DFT results

- magnesium cadmium zinc selenide (Mg₂CdZn₂Se₅) in R3m: DFT-r2SCAN m_h* (harmonic average over directions) 0.463 m_0
- GeI₄Pb in C2/m, 2D sheet, 4 ML: DFT (LDA) (remark: doubtful) m_h* (harmonic average over directions) 1.360 m_0
- Tl2VCl5F in I4mm: DFT-r2SCAN m_h* (harmonic average over directions) 1.196 m_0, maximum site-projected spin moment 1.002 μB
- In4PAsSb2 in Amm2: DFT-HSE06 (remark: doubtful: the gap is so narrow that the bands may be inverted) m_h* (harmonic average over directions) 0.059 m_0
- HfO₈SiSn₂ in Immm: WC m_h* (harmonic average over directions) 1.637 m_0
- AlGa₃Mn₃O₁₂Y in R3̄: DFT-r2SCAN (remark: not the ground state) m_h* (harmonic average over directions) 3.716 m_0, G_H 117.4 GPa, Young's modulus (Voigt–Reuss–Hill average) 299.8 GPa, maximum site-projected spin moment 3.466 μB, excess enthalpy over a mechanical mixture of Im3̄ YMn₃Al₄O₁₂ and Im3̄ YMn₃Ga₄O₁₂ 2.731 meV per atom, Poisson's ratio (Hill) 0.277
- Mg2GaPN4 in Pmn21: DFT-PBEsol (remark: doubtful) m_h* (harmonic average over directions) 1.492 m_0
- lithium lanthanum niobium oxide (LiLa₂NbO₆) in P2₁/c: OFR2 (remark: doubtful) m_h* (harmonic average over directions) 2.512 m_0
- Hf₃S₅Se₅Zr₂ in Cm: TASK m_h* (harmonic average over directions) 0.349 m_0
- HfIn₂MnS₆Ti in C2: mBEEF m_h* (harmonic average over directions) 0.347 m_0, maximum site-projected spin moment 4.373 μB
- orthorhombic perovskite magnesium metatitanate: DFT-PBEsol m_h* (harmonic average over directions) 0.706 m_0
- indium chromium oxide (InCrO₃) in R3̄: HISS m_h* (harmonic average over directions) 1.683 m_0, maximum site-projected spin moment 2.644 μB; vs experiment: InCrO3 (Pnma): ordered moment 2.5 μB (for Cr, 1.5 K, neutron powder diffraction)
- AgAlSiTe₄ in I4̄: DFT-PBEsol m_h* (harmonic average over directions) 0.247 m_0, G_H 19.23 GPa, Young's modulus (Voigt–Reuss–Hill average) 48.52 GPa, elastic stiffness constant C11 49.38 GPa, elastic stiffness constant C12 23.36 GPa, elastic stiffness constant C13 27.27 GPa
- indium(III) sulfide (In₂S₃) in Pbam: r2SCAN+D3(BJ) m_h* (harmonic average over directions) 0.807 m_0
- AgBrCl₂ILiTl₂ in Pmm2: DFT-r2SCAN (remark: doubtful) m_h* (harmonic average over directions) 0.506 m_0
- CdSSe₂Zn₂ in I4̄m2: DFT-r2SCAN m_h* (harmonic average over directions) 0.309 m_0
- Cd₃S₄Se₂Zn₃ in C2: DFT-r2SCAN m_h* (harmonic average over directions) 0.348 m_0
- cesium zinc arsenide (Cs₄ZnAs₂) in R3̄m: r2SCAN+SOC m_h* (harmonic average over directions) 1.342 m_0
- sodium magnesium aluminum selenide (NaMg₂AlSe₄) in I4̄2m: BLYP+D3 (remark: doubtful) m_h* (harmonic average over directions) 1.671 m_0
- ScIn2N3 in P3m1: TASK (remark: doubtful) m_h* (harmonic average over directions) 0.730 m_0
- Ag₄AuCuTe₈V₂ in I4̄m2: DFT (LDA) m_h* (harmonic average over directions) 0.359 m_0, excess enthalpy over a mechanical mixture of P4̄2m Ag₂CuVTe₄ and P4̄2m Ag₂AuVTe₄ 1.780 meV per atom
- CsIBr2 in R-3m: DFT-HSE06 (remark: doubtful) m_h* (harmonic average over directions) 1.608 m_0
- WMoTe4 in Cmm2, sheet, 2 layers: rVV10 (remark: doubtful) m_h* (harmonic average over directions) 0.546 m_0
- Cd₂SeTe in I4̄2d: DFT-r2SCAN m_h* (harmonic average over directions) 0.235 m_0, G_H 14.71 GPa, Young's modulus (Voigt–Reuss–Hill average) 39.87 GPa, elastic stiffness constant C11 57.21 GPa, elastic stiffness constant C12 40.16 GPa, elastic stiffness constant C13 40.36 GPa
- Sc2AsPO8 in Amm2: DFT-r2SCAN (remark: doubtful) m_h* (harmonic average over directions) 3.706 m_0
- BiS₂Sb₃Se₄ in Pm: HSE06+D3(BJ) (remark: doubtful: the gap is so narrow that the bands may be inverted) m_h* (harmonic average over directions) 0.102 m_0
- HS₂Ta in R3m: rev-vdW-DF2 m_h* (harmonic average over directions) 0.915 m_0, G_H 37.78 GPa, Young's modulus (Voigt–Reuss–Hill average) 93.34 GPa, elastic stiffness constant C11 240.9 GPa, elastic stiffness constant C12 71.78 GPa
- La4AsN3 in Pm-3m: DFT-r2SCAN (remark: doubtful: the gap is so narrow that the bands may be inverted) m_h* (harmonic average over directions) 0.148 m_0
- BiSb₅SeTe₈ in Cm, 2D sheet, 2 ML: DFT (LDA) m_h* (harmonic average over directions) 0.351 m_0
- Ga₄GeSe₂Si in I4̄: vdW-DF3-opt1 m_h* (harmonic average over directions) 0.106 m_0
- indium zirconium iodide (In₂ZrI₆) in R3̄: DFT (LDA) (remark: doubtful) m_h* (harmonic average over directions) 0.520 m_0
- beryllium sulphide (BeS) in P3̄m1: sX-LDA m_h* (harmonic average over directions) 0.811 m_0